In$_2$TiZr$_3$C$_2$ (P3m1) by r2SCAN meta-GGA → formation energy -0.8 eV per atom
Sc$_2$Se (P4/nmm) by MACE-MPA-0 (machine-learned potential) → lowest zone-center optical phonon frequency (negative if imaginary) 74.51 cm-1
PbSrSe$_2$ (R$\bar{3}$m) by PBEsol on HSE06 bands + SOC → directionally averaged electron mobility at room temperature 111.9 cm²/Vs, μ$_e$ in the basal plane at room temperature 133.6 cm²/Vs, electron mobility (∥ c, 300 K) 68.38 cm²/Vs, p-type carrier mobility at room temperature (orientational average) 63.54 cm²/Vs, μ$_h$,ab (300 K) 64.24 cm²/Vs, out-of-plane (c-axis) hole mobility at room temperature 62.15 cm²/Vs
MoVP$_2$ (Pmc2$_1$), 2/2 SL by GGA-PBEsol → bulk modulus K 212 GPa
InScY$_2$N$_4$ (P4/mmm) by vdW-DF3-opt1 → elastic stiffness constant C$_{44}$ 122.3 GPa, ν$_H$ 0.221, polycrystalline P-wave velocity 7.394 km s⁻¹, aggregate shear-wave velocity V$_S$ 4.426 km s⁻¹, Θ$_D$ (elastic) 615.4 K
RuNbSi$_2$ (P4/nmm) by HSE12s (remark: without LO-TO splitting) → maximum zone-center phonon frequency (no LO-TO splitting) 404 cm-1
CdBaPH (P6$_3$mc) by PET-OMat-S+D3(BJ) (machine-learned potential) → elastic stiffness constant C$_{44}$ 35.35 GPa, ν$_H$ 0.235, polycrystalline P-wave velocity 4.141 km s⁻¹, aggregate shear-wave velocity V$_S$ 2.438 km s⁻¹, Θ$_D$ (elastic) 284.0 K
Ga$_2$In$_3$N$_4$As (R3m) by r2SCAN meta-GGA → formation energy -0.2 eV per atom
Al$_2$ScCNO (R$\bar{3}$m) by DFT-LDA → formation energy -1.9 eV per atom
InAlAgLa (F$\bar{4}$3m) by r2SCAN meta-GGA → formation energy -0.3 eV per atom
ZnAlCu$_2$Mg$_8$ (P422), -1% [001] uniaxial strain by HSE06 hybrid DFT → electronic density of states near the Fermi level (within about 0.4 eV) 0.318 states/eV per atom
BaSe$_3$ (barium triselenide) (C2/m) by PET-OMat-S (machine-learned potential) → bulk modulus K 36 GPa
L12 ZrPt3 (Pm-3m), -0.75% biaxial strain in the (001) plane by HSE06 hybrid DFT → volume 16 Å³/atom; vs expt.: unstrained ZrPt3 (Pm-3m): volume = 15.88 Å³/atom (diffraction)
InSb (indium antimonide), +1% [110] uniaxial strain by HSE06 hybrid DFT (remark: doubtful: the k-mesh, or the interpolation on it, may be too coarse) → uniaxial stress (tension positive) 0.917 GPa
PtGe$_4$S$_2$Se$_3$ (R3m) by HSE06 hybrid DFT → theoretical E$_{gap}$ 0.0 eV
Sc2SbTe (R-3m) by DFT-LDA → volume 24 Å³/atom
ordered Ta$_{0.5}$Nb$_{1.5}$Ni (Amm2), -2.4% equibiaxial strain in (100), other strain components zero by GGA-PBEsol → electronic density of states near the Fermi level (within about 0.2 eV) 0.761 states/eV per atom, ΔE vs. the undeformed cell 24.68 meV/atom, direction-averaged in-plane stress σ$_{ip}$ (positive for tension) -11.54 GPa
Ag$_2$LaMg (Fm$\bar{3}$m) by vdW-DF-cx → electronic density of states near the Fermi level (within about 0.2 eV) 0.883 states/eV per atom, average electron speed at the Fermi level 4.137 10⁵ m/s
Cu$_8$Ag (I4/mmm) by GGA-PBEsol → bulk modulus K 161 GPa
Al$_4$GeO$_8$ (C2/m) by GGA-PBEsol → m$_h$* (harmonic average over directions) 4.149 m₀, shear modulus (VRH average) 99.26 GPa, VRH Young's modulus 251.5 GPa, highest phonon frequency at q = 0 for the cell used in the calculation 877.4 cm-1, ν$_H$ 0.267, polycrystalline P-wave velocity 8.884 km s⁻¹
CoIrW$_2$ (I4/mmm) by GGA-PBEsol → electronic density of states near the Fermi level (within about 0.2 eV) 0.492 states/eV per atom, average electron speed at the Fermi level 6.378 10⁵ m/s, shear modulus (VRH average) 164.0 GPa, VRH Young's modulus 422.8 GPa, elastic stiffness constant C$_{11}$ 452.9 GPa, elastic stiffness constant C$_{12}$ 316.8 GPa
HfGaS (P4/nmm) by r2SCAN meta-GGA → electrical resistivity at 300 K 23 μΩ cm
Zr$_2$TaC$_3$ (P4/nmm) by PET-OMat-S (machine-learned potential) → formation energy -0.8 eV per atom
HfPt2Zn (P4/mmm) by DFT-LDA → formation energy -0.8 eV per atom